Calculated properties

CoCuSi4 (R-3m, No. 166), Cu_Si (q = 0) (10-fold site), relative to the pure elements, supercell of 24 atoms / r2SCAN+rVV10 / E_form: 0.46 eV
Zr2BC2 (Fmmm) / LDA / density of states N(E) averaged over approximately EF ± 0.4 eV: 0.326 states/eV per atom
cubic perovskite KMgF3 (Pm-3m) / PBEsol / mean atomic volume: 12.6 Å3/atom [lab value: volume 12.67 Å³/atom (diffraction)]
BiSbSe2Te (R3m, No. 160), isolated sheet, 1L / PBEsol+D3(BJ) / valence band maximum below the vacuum level: 5.70 eV
Cd2Be3S4Te (Cm, No. 8), As_S (site 1 of 4), 1-in-12 replacement / PBE / density of states N(E) averaged over approximately EF ± 0.4 eV: 0.098 states/eV per atom
(010) ordered Ga0.2Al0.8As surface (Cm, No. 8), d_slab = 8.0 Å / r²SCAN / E_surf: 0.82 J/m²
(001) α-cristobalite GeO2 surface (P41212, No. 92), d_slab = 5.5 Å / PBE+D3(BJ) / E_surf: 1.60 J/m²
TaAs (P-6m2), (11-20) surface, 10.1 Å film / PBEsol (remark: doubtful) / density of states N(E) averaged over approximately EF ± 0.2 eV: 0.345 states/eV per atom
(110) LiBi surface (P4/mmm, No. 123), d_slab = 11.8 Å / PET-OMAD-S (machine-learned potential) / E_surf: 0.44 J/m²
CdSe, slab model of the (10-10) surface, ≈11-Å-thick layer / r²SCAN / conduction band minimum below the vacuum level: 4.22 eV
(001) YP surface (Fm-3m, No. 225), d_slab = 22.4 Å / r²SCAN / calculated Eg: 0.00 eV [lab value: bulk YP (Fm-3m): band gap 1.0 eV]
zinc-blende GaP (F-43m), (110) surface, 7.7 Å film / PBEsol / valence band maximum below the vacuum level: 5.35 eV [lab value: ionisation energy 5.95 eV ((110) face)]
nitratine (NaNO3) (R-3c), neutral N interstitial, 30-atom cell, from the pure elements / r²SCAN / E_form: 2.45 eV
(100) ordered MgSe0.4Te0.6 surface (C2/m, No. 12), d_slab = 13.7 Å / PBE / conduction band minimum below the vacuum level: 3.98 eV
BiSb3SeTe5 (Cm, No. 8), Sb_Te (q = 0) (site 3 of 5), relative to the pure elements, supercell of 30 atoms / PBE+D3(BJ) / E_form: 0.79 eV
(010) TiMo3N2 surface (Imm2, No. 44), d_slab = 4.2 Å / PBEsol / mean NN distance: 2.072 angstrom / extent of the slab's atomic coordinates along the surface normal: 2.552 angstrom / shortest nearest-neighbor distance: 2.041 angstrom